DFT results

Within r2SCAN+rVV10, Rb2WSe4 (rubidium tetraselenotungstate) [Pnma, #62] is found to have an energy to release solid Se of 1.03 eV per Se atom and a first-step mass loss due to Se release of 35.3 %.
La4CuCd3 [P4/mmm] was studied in r²SCAN, where its maximum atomic magnetic moment μ_max equals 0.16 μB, its spontaneous magnetization equals 0.04 T, its modulus of the electron spin polarization P(EF) equals 7 % and its energy of the lowest non-ferromagnetic order relative to the ferromagnetic state equals 10 meV per magnetic atom.
Fe2Na2OS2 [I4/mmm, #139] was studied in r2SCAN+rVV10, where its heat of formation equals -1.1 eV per atom.
Within r²SCAN, NiSiO3 (nickel metasilicate) [R-3, #148] is found to have a maximum atomic magnetic moment μ_max of 1.64 μB, a spontaneous magnetization of 0.00 T and an energy of the lowest non-ferromagnetic order relative to the ferromagnetic state of -6 meV per magnetic atom.
As measured, GaAgSeS (alloy, I-42d) has a band gap of 2.33 eV (nanostructure, UV-vis absorption edge extrapolation). GaAgSeS [I212121, #24] was studied in PBE, where its computed energy gap equals 0.6 eV.
Within PBE, Sn6Fe6Zr [P6/mmm, #191] is found to have a maximum atomic magnetic moment μ_max of 2.34 μB, a spontaneous magnetization of 0.00 T, a modulus of the electron spin polarization P(EF) of 0.0 % and an energy of the lowest non-ferromagnetic order relative to the ferromagnetic state of -34 meV per magnetic atom.
OsCrCeO6 [Pna21, #33] was studied in r2SCAN+U, where its atomic volume equals 12 Å³/atom.
Within r²SCAN, Cs2RbSrBr5 [P21] is found to have a crystal density of 3.88 g/cm^3 and an atomization energy per atom of 3.33 eV per atom.
Within r²SCAN, SnPtLa [Imm2, #44] is found to have a K0 of 88 GPa.
Within r²SCAN, InHgPd2 [P4/mmm, #123] is found to have a heat of formation of -0.4 eV per atom.
Within r2SCAN+U, Fe3Li2F8 [P-1, #2] is found to have a maximum atomic magnetic moment μ_max of 3.45 μB, a spontaneous magnetization of 0.32 T and an energy of the lowest non-ferromagnetic order relative to the ferromagnetic state of -14 meV per magnetic atom.
CoRb2O3 [Cmcm, #63] was studied in r²SCAN, where its crystal density equals 3.88 g/cm^3, its E_hull (compound itself excluded from the hull) equals 26 meV per atom and its atomization energy per atom equals 3.91 eV per atom.
ScLaF6 [Fm-3m, #225] was studied in r2SCAN+U, where its heat of formation equals -4.3 eV per atom.
Within HSE06, Mg(N3)2 (magnesium azide) [I41/amd, #141] is found to have a computed energy gap of 5.7 eV.
Within HSE06, CuRb2Sb [Cmcm, #63] is found to have a computed minimum direct band gap of 1.91 eV.
VBeSi [P63/mmc] was studied in r²SCAN, where its heat of formation equals -0.2 eV per atom.
Li2SrCaN2 [P-4m2] was studied in AFQMC on cohesion (against r2SCAN), where its cohesive energy correction ΔE_coh from AFQMC equals -0.08 eV per atom.
CdMnCr4Se8 [F-43m] was studied in r²SCAN, where its maximum atomic magnetic moment μ_max equals 4.27 μB, its spontaneous magnetization equals 0.64 T and its energy of the lowest non-ferromagnetic order relative to the ferromagnetic state equals 17 meV per magnetic atom.
H3O4I [R3c, #161] was studied in r2SCAN+D4, where its heat of formation equals -0.7 eV per atom.
Within r²SCAN, BeH2 [I-43m] is found to have a magnetic moment per atom of 0.0 μB/atom.
Within r2SCAN+rVV10, CsCo2Te2 [I4/mmm] (no spin) is found to have a crystal density of 6.79 g/cm^3, an atomization energy per atom of 3.39 eV per atom and a density of states at the Fermi level of 0.916 per eV per atom.
Within r2SCAN+U, Fe2Ag3O5 [P-1, #2] is found to have a magnetic moment per atom of 0.0 μB/atom.
Within r²SCAN, AgBiS2 (silver bismuth sulfide) [P-3m1, #164] is found to have a clamped-ion permittivity ε∞ computed with the r2SCAN functional of 13.38.
In the lab, CuO (monoclinic, C2/c) shows a formation enthalpy of -157.3 kJ/mol. CuO (cupric oxide) [I4/mmm, #139] was studied in PBE, where its heat of formation equals -0.4 eV per atom.